Simulation summary

| Crystal | Symmetry | Functional | Remark | Result | experiment |
|---|---|---|---|---|---|
| K3Ta2AsSe11 | Cc | r²SCAN | - | theoretical least direct gap 1.53 eV | - |
| Ni3Si | Pm-3m | r²SCANh | - | formation energy -0.43 eV per atom | formation enthalpy -149 kJ/mol (298 K) |
| A15 trivanadium silicide | - | optB86b-vdW | - | bulk modulus 204 GPa | bulk modulus 176 GPa (300 K) |
| LiMnPO4 | Pnma | PBE+D3 | D3 may have made this false; in its own antiferromagnetic order | magnetic moment 0.00 μB per atom | - |
| orthorhombic CsNbB$_{2}$O$_{6}$ | Pmn2$_{1}$ | GGA-PBEsol | - | theoretical least direct gap 3.43 eV | - |
| P2Se5 | P21/c | r²SCAN0 | - | lattice constant a 7.069 Å; lattice constant b 21.341 Å; lattice constant c 6.046 Å; cell angle β 114.46 degrees | - |
| B1 potassium iodide | - | vdW-DF-cx | - | elastic constant C33 29.8 GPa; elastic constant C44 3.4 GPa; elastic constant C66 3.4 GPa | C44 3.7 GPa (cubic, single crystal, 298 K) |
| C40 chromium disilicide | - | r²SCAN+D3 | - | theoretical band gap 0.58 eV | band gap 0.3 eV (approximate) |